| Compound | Space group | System | Theory | Remark | Mean atomic volume [Å3/atom] | experiment |
|---|---|---|---|---|---|---|
| bct indium | - | at 2 GPa | PET-OMAD-S (machine-learned potential) | doubtful: it relaxed to a cell whose proportions differ from the given one's by over 8% | 24.5 | In (I4/mmm) at ambient pressure: volume 26.02 Å³/atom (diffraction) |
| W3GeSi5 | Cm | -1.5% uniaxial strain along [010] | DFT (r2SCAN) | - | 13.6 | - |
| hexagonal tungsten trioxide | P6/mmm | - | CHGNet 0.3.0 (machine-learned potential) | - | 15.7 | volume 14.99 Å³/atom (diffraction) |
| ordered GaSb0.5As0.5 | P3m1 | +3% biaxial strain in the (0001) plane | DFT (PBE) | - | 28.1 | - |
| cubic SrSnO3 | Pm-3m | +2% uniaxial strain along [001] | rev-vdW-DF2 | - | 14.2 | unstrained SrSnO3 (Pnma): volume 13.07 Å³/atom (diffraction) |
| CoCdO2 | P4/mmm | - | CHGNet 0.3.0 (machine-learned potential) | not the ground state | 11.8 | - |
| Cs2LaTa2O8 | P4/mmm | - | DFT (PBE) | - | 18.2 | - |
| ordered In0.375Ga0.625N | Pm | - | GFN1-xTB (tight binding) | - | 14.4 | - |